{"compound": "NaGa2Br3", "space_group": "I4/mmm", "method": "HSE06", "computed VBM–CBM gap [eV]": 2.38}
{"compound": "BaPd5Bi2", "space_group": "Immm", "method": "r²SCAN", "computed VBM–CBM gap [eV]": 0.00}
{"compound": "CsInVCl6", "space_group": "P312", "method": "r2SCAN+U+rVV10", "computed VBM–CBM gap [eV]": 2.19}
{"compound": "Ba2HOI", "space_group": "C2/m", "method": "HSE06", "computed VBM–CBM gap [eV]": 4.13}
{"compound": "Tl5AsS4Cl2", "space_group": "Amm2", "method": "HSE06", "computed VBM–CBM gap [eV]": 1.92}
{"compound": "C18H32CdN6O8", "space_group": "C2", "method": "HSE06", "computed VBM–CBM gap [eV]": 6.28}
{"compound": "PbCPH6Br3", "space_group": "Pm", "method": "r2SCAN+rVV10", "computed VBM–CBM gap [eV]": 2.16}
{"compound": "MnAlPa2O8", "space_group": "C2/m", "method": "r²SCAN", "computed VBM–CBM gap [eV]": 2.11}
{"compound": "Ba2TiSe4", "space_group": "Pnma", "method": "HSE06", "computed VBM–CBM gap [eV]": 2.36}
{"compound": "Ca6GeO8", "space_group": "Fm-3m", "method": "HSE06", "computed VBM–CBM gap [eV]": 4.37}
{"compound": "SrCa2PuSe4", "space_group": "P2/m", "method": "HSE06", "computed VBM–CBM gap [eV]": 0.00}
{"compound": "ThOSe", "space_group": "P4/nmm", "method": "HSE06", "computed VBM–CBM gap [eV]": 1.61, "experiment": "band gap = 1.65 eV (single crystal, single-crystal optical absorption)"}
{"compound": "NaPtIrO6", "space_group": "P-31c", "method": "HSE06", "computed VBM–CBM gap [eV]": 0.27}
{"compound": "C17H14O5S", "space_group": "P-1", "method": "HSE06", "computed VBM–CBM gap [eV]": 3.71}
{"compound": "CeSbS", "space_group": "P4/nmm", "method": "HSE06", "computed VBM–CBM gap [eV]": 0.00}
{"compound": "FrEuO2", "space_group": "P63/mmc", "method": "r²SCAN", "computed VBM–CBM gap [eV]": 0.24}
{"compound": "NbFe3", "space_group": "P63/mmc", "method": "r²SCAN", "computed VBM–CBM gap [eV]": 0.00}
{"compound": "V6Ni16Si7 G-phase", "method": "r²SCAN", "computed VBM–CBM gap [eV]": 0.00}
{"compound": "Cs2NaAl3F12", "space_group": "R-3m", "method": "HSE06", "computed VBM–CBM gap [eV]": 9.45}
{"compound": "Cs5AtCl4", "space_group": "I4/m", "method": "HSE06", "computed VBM–CBM gap [eV]": 4.69}
{"compound": "SrMg2Sn4", "space_group": "C2/c", "method": "HSE06", "computed VBM–CBM gap [eV]": 0.00}
{"compound": "KLiBe2Cl6", "space_group": "R-3", "method": "HSE06", "computed VBM–CBM gap [eV]": 7.26}
{"compound": "K3Tb2DySe6", "space_group": "C2/m", "method": "HSE06", "remark": "4f levels left out", "computed VBM–CBM gap [eV]": 2.69}
{"compound": "CdCo2Se4", "space_group": "Fd-3m", "method": "HSE06", "computed VBM–CBM gap [eV]": 1.02}
{"compound": "hexagonal CsMnF3", "space_group": "P63/mmc", "method": "HSE06", "computed VBM–CBM gap [eV]": 5.69}
{"compound": "Ta2PtS6", "space_group": "C2/m", "method": "HSE06", "computed VBM–CBM gap [eV]": 0.00}
{"compound": "ZnNiPtO4", "space_group": "Imma", "method": "HSE06", "computed VBM–CBM gap [eV]": 2.21}
{"compound": "Ni6Cu3Al", "space_group": "P21/m", "method": "r²SCAN", "computed VBM–CBM gap [eV]": 0.00}
{"compound": "BaSn2Sb2", "space_group": "R-3m", "method": "HSE06", "computed VBM–CBM gap [eV]": 0.09}
{"compound": "Ca2Ag4Zn5", "space_group": "Fmmm", "method": "r²SCAN", "computed VBM–CBM gap [eV]": 0.00}
{"compound": "Er3GaS6", "space_group": "Cmc21", "method": "HSE06", "remark": "4f levels left out", "computed VBM–CBM gap [eV]": 3.09, "experiment": "band gap = 3.08 eV (powder, optical absorption edge)"}
{"compound": "NaCa2GaCl6", "space_group": "R3", "method": "HSE06", "computed VBM–CBM gap [eV]": 4.87}